Simulation summary

ZrN (P63/mmc), -1% uniaxial strain along [0001]
functional: DFT (r2SCAN)
remark: without LO-TO splitting
highest Γ-point phonon frequency: 477 1/cm

Ag3CuCo2Sn2 (Amm2)
functional: DFT (PBEsol)
ΔE_f: 0.18 eV atom⁻¹

ZrNb2WN4 (Cm)
functional: WC
N(E) within ~0.2 eV of E_F: 0.280 states/eV per atom

GaAl4P5 (I-4m2), +1% biaxial strain in the (001) plane
functional: DFT (PBE)
strain energy E_s: 1.599 meV/atom
avg. in-plane stress (+ = tension): 1.250 GPa

In3Ga4As3Sb4 (R3m), -1.5% uniaxial strain along [0001]
functional: MACE-MPA-0+D3(BJ) (machine-learned potential)
cell volume per atom: 28.5 A^3/atom

MgSnSe2 (P4/mmm)
functional: DFT (PBE)
ΔE_f: -0.75 eV atom⁻¹

WCrTe4 (P-6m2), -1.2% biaxial strain in the (0001) plane
functional: rev-vdW-DF2
avg. in-plane stress (+ = tension): -1.361 GPa

PbZnNCl (P3m1)
functional: DFT-LDA
harmonic mean of the directional hole effective masses: 1.135 m₀

WMo2 (P-3m1), +1.2% biaxial strain in the (0001) plane
functional: EAM (force field)
strain energy E_s: 6.740 meV/atom
avg. in-plane stress (+ = tension): 5.710 GPa

triiron silicide (Pm-3m)
functional: revTPSS
N(E) within ~0.2 eV of E_F: 0.635 states/eV per atom
Fermi-surface average of v_F: 2.683 10⁵ m/s
degree of spin polarisation around E_F: -61.03 %
largest on-site spin moment: 2.108 Bohr magnetons
experiment: Fe3Si (DO3 ordered, Fm-3m): ordered moment = 1.35 μB (for Fe, polarized neutron diffraction)

elpasolite cesium sodium yttrium fluoride (Fm-3m)
functional: vdW-DF-cx
B_0: 32 GPa

2H-aluminium nitride
functional: DFT (PBE)
lowest zone-centre optic mode frequency (negative when imaginary): 237.4 1/cm

Hf2Zr2TiN5 (R-3m)
functional: vdW-DF2
cell volume per atom: 12.2 A^3/atom

GaAlAs2 (C2)
functional: SCAN
remark: doubtful: it includes the strain energy of another functional's geometry
ΔE_f: -0.49 eV atom⁻¹

PdAl (R-3m)
functional: SevenNet-0 (machine-learned potential)
cell volume per atom: 15.3 A^3/atom

In6Al2N7As (Cm)
functional: PET-OMat-S (machine-learned potential)
cell volume per atom: 15.9 A^3/atom

Bi2AsSb3Se4Te5, sheet
functional: HSE06@PBE
computed minimum direct band gap: 1.165 eV

Zr2WVO8 (Cmmm), -0.5% biaxial strain in the (001) plane
functional: DFT (PBEsol)
cell volume per atom: 11.8 A^3/atom

KSn2AsF2 (P-6m2), at 2 GPa
functional: rev-vdW-DF2
remark: doubtful: the gap is so narrow that the bands may be crossed or inverted
computed minimum direct band gap: 0.651 eV

GeSnHf2O6 (P4/mmm), at 2 GPa
functional: DFT (PBE)
computed minimum direct band gap: 1.657 eV

Ge2Si5C5 (Cm), at 4.5 GPa
functional: RPBE
N(E) within ~0.4 eV of E_F: 0.134 states/eV per atom

Ta6C2N (P312), +1.5% biaxial strain in the (0001) plane, other dimensions held
functional: MACE-MPA-0 (machine-learned potential)
strain energy E_s: 11.96 meV/atom
avg. in-plane stress (+ = tension): 8.924 GPa

HfZrSi4 (Pmma)
functional: DFT (PBE)
maximum first-shell bond length around silicon: 2.987 Å

ReSSe (P63mc)
functional: LDA (VWN)
N(E) within ~0.2 eV of E_F: 0.719 states/eV per atom

AgCuCl2 (P3m1), +2.4% biaxial strain in the (0001) plane
functional: AM05
harmonic mean of the directional hole effective masses: 1.076 m₀
strain energy E_s: 2.661 meV/atom
avg. in-plane stress (+ = tension): 0.820 GPa

La2FeCoSi2 (P-4m2), -2.25% biaxial strain in the (001) plane
functional: DFT (PBE)
computed energy band gap: 0.00 eV

Ti2C (Fd-3m), +1.6% biaxial strain in the (110) plane, other dimensions held
functional: DFT (PBEsol)
N(E) within ~0.4 eV of E_F: 0.525 states/eV per atom
strain energy E_s: 7.168 meV/atom
avg. in-plane stress (+ = tension): 5.485 GPa

HfTa3Se8 (I-42m)
functional: SCAN
remark: doubtful
N(E) within ~0.4 eV of E_F: 0.771 states/eV per atom

Sn3Si3N8 (Pm), -1.2% biaxial strain in the (010) plane
functional: HSE06@PBE
computed energy band gap: 2.99 eV

IrO2 (Pa-3)
functional: SevenNet-l3i5 (machine-learned potential)
cell volume per atom: 10.0 A^3/atom
experiment: IrO2 (P42/mnm): volume = 10.68 Å³/atom (diffraction)

PbGeSTe (Pmmn), on the lattice of PbSnSTe
functional: DFT (PBE)
conduction-band effective mass: 0.29 m₀

Mg3ZnO4 (Pm-3m), at 15 GPa
functional: DFT-LDA
remark: without LO-TO splitting
highest Γ-point phonon frequency: 590 1/cm